DFT results

PET-MAD-S 1.6 (machine-learned potential) run on hexagonal Al1 Lu1 O6 Sc2 (P-6m2, No. 187), under 1.5 GPa finished: cell volume per atom = 11.8 Å³ per atom
GGA-PBEsol run on L21-TiNi2Al finished: cell volume per atom = 12.4 Å³ per atom
GGA-PBEsol run on rhombohedral Co3 Ru1 Si8 (R-3m, No. 166), under 4 GPa finished: cell volume per atom = 12.8 Å³ per atom
Stillinger-Weber (force field) run on trigonal Hg1 Te2 Zn1 (P3m1, No. 156), P3m1 ordering, 17% unlike pairs finished: cell volume per atom = 30.9 Å³ per atom
GGA-PBEsol run on cubic Bi1 Hf2 Na1 O6 (Fm-3m, No. 225) finished: cell volume per atom = 13.4 Å³ per atom
GGA-PBEsol run on ZnSc2O4 spinel finished: cell volume per atom = 11.8 Å³ per atom
r2SCAN meta-GGA run on Pb2SeTe (R-3m), -0.5% biaxial strain in the (0001) plane finished: cell volume per atom = 31.9 Å³ per atom
MACE-MPA-0 (machine-learned potential) run on rhombohedral Al1 N2 Sc1 (R-3m, No. 166), -1% equibiaxial strain in (10-10) finished: cell volume per atom = 9.8 Å³ per atom
PET-OMat-S (machine-learned potential) run on orthorhombic Ag3 Cu2 Ni1 Sn2 (Pmm2, No. 25), -0.5% equibiaxial strain in (010) finished: cell volume per atom = 16.7 Å³ per atom
PET-OMAD-S (machine-learned potential) run on trigonal Al1 As1 Ga2 P2 (P3m1, No. 156), -3.6% equibiaxial strain in (0001) finished: cell volume per atom = 19.9 Å³ per atom
MACE-MPA-0 (machine-learned potential) run on rhombohedral Cd2 Ga1 In3 O8 (R-3m, No. 166), -1.6% equibiaxial strain in (0001) finished: cell volume per atom = 13.5 Å³ per atom
GGA-PBEsol run on orthorhombic Ag1 Cu2 Sn1 (Pmm2, No. 25) finished: cell volume per atom = 15.4 Å³ per atom
SevenNet-l3i5 (machine-learned potential) run on cubic K3Bi finished: cell volume per atom = 41.6 Å³ per atom [experiment: K3Bi (P63/mmc): volume 45.17 Å³/atom (diffraction)]
SevenNet-0+D3(BJ) (machine-learned potential) run on monoclinic Hf2 O8 Ti1 Zr1 (P2/m, No. 10), uniaxial [001] strain of +1% finished: cell volume per atom = 12.2 Å³ per atom
GGA-PBE run on orthorhombic Au4 Cd1 K2 S4 (Ibam, No. 72), +0.5% equibiaxial strain in (010) finished: cell volume per atom = 26.1 Å³ per atom [experiment: unstrained Au4 Cd1 K2 S4 (Ibam): volume 24.60 Å³/atom (diffraction)]
rSCAN run on orthorhombic As1 P1 Ta2 (Imm2, No. 44) finished: cell volume per atom = 16.5 Å³ per atom
PET-OMat-S (machine-learned potential) run on Co4B3 (C2/c), -0.5% uniaxial strain along [001] finished: cell volume per atom = 8.3 Å³ per atom
PET-OMat-S (machine-learned potential) run on Ta2W3 (Fmmm), -1% uniaxial strain along [100] finished: cell volume per atom = 16.9 Å³ per atom
rigid-ion Morse (force field) run on theta-Al2O3 (C2/m, No. 12) finished: cell volume per atom = 8.9 Å³ per atom [experiment: volume 9.37 Å³/atom (diffraction)]
GGA-PBEsol run on hexagonal Mn1 Mo3 P4 (P-6m2, No. 187), under 5 GPa finished: cell volume per atom = 13.2 Å³ per atom
GGA-PBE run on hexagonal Al9 Cd1 Mn1 Mo1 (P-6m2, No. 187) finished: cell volume per atom = 16.6 Å³ per atom
optB86b-vdW run on galena (PbS) (Fm-3m), -1.5% biaxial strain in the (001) plane finished: cell volume per atom = 25.7 Å³ per atom [experiment: unstrained PbS (Fm-3m): volume 26.06 Å³/atom (250 K, diffraction)]
DFT-LDA run on hexagonal O3 Sc1 Y1 (P63/mmc, No. 194) finished: cell volume per atom = 12.9 Å³ per atom
SCAN run on δ-Ni2Al3 finished: cell volume per atom = 13.4 Å³ per atom